{"formula": "Cl3FrTl", "case": "thin (110)-oriented layer, t ≈ 8 Å, outermost Cl atoms replaced with F", "xc": "HSEsol", "computed VBM–CBM gap [eV]": 3.0}
{"formula": "ErOF", "sg": "R-3m", "xc": "HSE06 hybrid DFT", "computed VBM–CBM gap [eV]": 6.1}
{"formula": "BiP4S4Sb3", "sg": "P1", "xc": "mTASK", "computed VBM–CBM gap [eV]": 1.8}
{"formula": "Au12InSi", "sg": "R-3", "xc": "HSE06 hybrid DFT", "computed VBM–CBM gap [eV]": 0.0}
{"formula": "AuCoCu4Sn6", "sg": "P-3m1", "xc": "HISS", "computed VBM–CBM gap [eV]": 0.0}
{"formula": "In5ScZr4", "sg": "P4/mmm", "xc": "HSE06 hybrid DFT", "computed VBM–CBM gap [eV]": 0.0}
{"formula": "La2PtNiZn4", "sg": "Amm2", "xc": "HISS", "computed VBM–CBM gap [eV]": 0.0}
{"formula": "I4In2Sr", "sg": "C2/m", "xc": "r2SCAN-L", "computed VBM–CBM gap [eV]": 2.7}
{"formula": "Nb5VW4(101) slab", "sg": "P4/mmm", "case": "film 12.5 angstroms in thickness", "xc": "HSE06 hybrid DFT", "computed VBM–CBM gap [eV]": 0.0}
{"formula": "Mg2Cd3Te5", "sg": "C2", "xc": "HSE03", "computed VBM–CBM gap [eV]": 2.0, "lab value": "Cd0.6Mg0.4Te (alloy, F-43m): band gap 2.35 eV (film, 5 K)"}
{"formula": "CLa2NNi4Sb2", "sg": "C2/m", "xc": "r2SCAN+rVV10", "computed VBM–CBM gap [eV]": 0.0}
{"formula": "La3Sb2Sn", "sg": "Immm", "xc": "HSE06 hybrid DFT", "computed VBM–CBM gap [eV]": 0.0}
{"formula": "MgCd4O5", "case": "(001) film, about 9 Å thick, with Ca for the outermost Cd", "xc": "DFT-LDA", "computed VBM–CBM gap [eV]": 1.6}
{"formula": "S2Sb4SeTe3", "sg": "Cm", "xc": "HSE06+D3(BJ)", "computed VBM–CBM gap [eV]": 0.8}
{"formula": "MnGe", "sg": "P6/mmm", "case": "(10-10) surface, 11.6 Å film", "xc": "HSE06 hybrid DFT", "computed VBM–CBM gap [eV]": 0.0, "lab value": "bulk MnGe (P213): band gap 0 eV (a metal, no gap)"}
{"formula": "InGaTe3", "sg": "Cc", "case": "(010) surface, 6.4 Å film", "xc": "r2SCAN meta-GGA", "computed VBM–CBM gap [eV]": 1.0}
{"formula": "Al2Ga3N6Y", "sg": "P2", "xc": "HSE06 hybrid DFT", "computed VBM–CBM gap [eV]": 3.3}
{"formula": "Au8Ga3Sn2(100) slab", "sg": "C2/m", "case": "film 6.7 angstroms in thickness", "xc": "HSE06 hybrid DFT", "computed VBM–CBM gap [eV]": 0.0}
{"formula": "Cu5Sb(010) slab", "sg": "C2/m", "case": "film 5.6 angstroms in thickness", "xc": "r2SCAN+SOC", "computed VBM–CBM gap [eV]": 0.0}
{"formula": "Au4Cd4In3Sn", "sg": "P-43m", "xc": "MS-PBEl", "computed VBM–CBM gap [eV]": 0.0}
{"formula": "Hf4PSi(101) slab", "sg": "P4/mcc", "case": "film 8.1 angstroms in thickness", "xc": "r2SCAN+SOC", "computed VBM–CBM gap [eV]": 0.0}
{"formula": "Ba2ScTaO6", "sg": "P4/mmm", "xc": "HISS", "computed VBM–CBM gap [eV]": 3.2, "lab value": "Ba2ScTaO6 (Fm-3m): band gap 4.66 eV (powder, diffuse reflectance)"}
{"formula": "AgFO(010) slab", "sg": "C2/m", "case": "film 7.2 angstroms in thickness", "xc": "HSE06 hybrid DFT", "remark": "doubtful: the cell's symmetry or starting geometry may have kept it from a lower structure", "computed VBM–CBM gap [eV]": 0.7}
{"formula": "titanium(11-20) slab", "sg": "R-3m", "case": "film 5.8 angstroms in thickness", "xc": "MS1", "computed VBM–CBM gap [eV]": 0.0, "lab value": "bulk Ti (hexagonal): band gap 0 eV (a metal, no gap)"}
{"formula": "CoO6Sr2Tc(100) slab", "sg": "I4/m", "case": "film 8.2 angstroms in thickness", "xc": "HSE06 hybrid DFT", "remark": "not the ground state", "computed VBM–CBM gap [eV]": 1.4}
{"formula": "Cd3S3TeZn(010) slab", "sg": "Cm", "case": "film 4.1 angstroms in thickness", "xc": "HSE06 hybrid DFT", "computed VBM–CBM gap [eV]": 3.4}
{"formula": "PdSn2SrZn", "sg": "P4/nmm", "xc": "HSE06 hybrid DFT", "computed VBM–CBM gap [eV]": 0.0}
{"formula": "La5P4Sb(100) slab", "sg": "C2/m", "case": "film 18.6 angstroms in thickness", "xc": "r2SCAN meta-GGA", "computed VBM–CBM gap [eV]": 0.0}
{"formula": "Br4Cl2HfIn2(001) slab", "sg": "C2/m", "case": "film 6.0 angstroms in thickness", "xc": "HSE06 hybrid DFT", "computed VBM–CBM gap [eV]": 3.7}
{"formula": "Cu2MnRb2Te4", "sg": "C2/m", "xc": "DFT (PBEsol)", "computed VBM–CBM gap [eV]": 0.0}
{"formula": "AsGa2P(010) slab", "sg": "P21/m", "case": "film 5.9 angstroms in thickness", "xc": "r2SCAN meta-GGA", "computed VBM–CBM gap [eV]": 0.2, "lab value": "bulk AsGa2P (alloy, F-43m): band gap 2.0 eV (300 K)"}
{"formula": "AlAu2Sr2", "sg": "Fdd2", "xc": "HSEsol", "computed VBM–CBM gap [eV]": 0.0}